Computed values

GeSi3 [R3m], +4.5% biaxial strain in the (0001) plane, other dimensions held / GFN1-xTB (tight binding) / calculated minimum vertical band gap: 0.652 eV
ordered W0.5Mo0.5 [Cmmm, No. 65], -1% (100) biaxial strain / LDA (VWN) / calculated band gap: 0.0 eV
Sc2Zr2O7 [Fd-3m, No. 227] / r2SCAN+D3(BJ) (remark: without LO-TO splitting) / maximum zone-center phonon frequency (no LO-TO splitting): 809 cm-1
Ni4Pd [Immm, No. 71] / GGA-PBE / average DOS within approximately ±0.2 eV of the Fermi level: 1.692 states/eV per atom / spin polarization P close to the Fermi level: -79.96 % / maximum local spin moment: 0.697 Bohr magnetons
rock-salt NbC / GGA-PBEsol / incompressibility: 322 GPa; vs experiment: bulk modulus 281 GPa (powder, synchrotron X-ray diffraction in a diamond anvil cell to 38 GPa)
In6PAs5 [P3m1] / GGA-PBEsol / elastic constant C44: 23.12 GPa / ν_H: 0.301 / H_V (empirical estimate): 3.960 GPa / polycrystalline longitudinal sound velocity: 4.110 km s⁻¹ / speed of sound (shear waves, polycrystal): 2.194 km s⁻¹ / Debye temperature (elastic): 240.9 K
ordered Sc1.5Al0.5YN3 [P3m1, No. 156] / AM05 / calculated band gap: 1.4 eV
SrTaNb2O6 [Amm2], -1.6% uniaxial strain along [001] / LDA / largest Nb–ligand distance in the first coordination shell: 2.171 Å / average lateral strain: 0.340 %
CaHf2O5 [Cmcm, No. 63], using the CaTi2O5 cell parameters / r²SCAN / mean NN distance: 2.064 Å / mean distance between the Hf site and its first-shell neighbors: 1.983 Å
AgFe2Co3O8 [R3m, No. 160] / PBE+U / a-axis length: 5.885 Å / unit-cell parameter c: 14.75 Å
Nb2O5 [P2/m, No. 10] / GGA-PBE / V/N: 14 Å3/atom; vs experiment: Nb2O5 (C2/c): volume 11.91 Å³/atom (diffraction)
Ga4TeSe3 [P3m1] / HSE / calculated band gap: 1.4 eV
HfSn2GeO8 [Cmm2, No. 35] / r²SCAN / formation energy per atom: -2.3 eV/atom
Zr3Ni3Sb4 [I-43d], at 7.5 GPa / PET-OMAD-S (machine-learned potential) / lowest optical phonon frequency at Γ (imaginary shown as negative): 81.99 cm-1
Mo3ReS8 [P-6m2, No. 187], +0.8% (0001) biaxial strain / GFN1-xTB (tight binding) (remark: doubtful: it relaxed to a cell whose proportions differ from the given one's by over 8%) / V/N: 18 Å3/atom
WNb2Mo3Co7 [R3m, No. 160] / MACE-MPA-0 (machine-learned potential) / V/N: 13 Å3/atom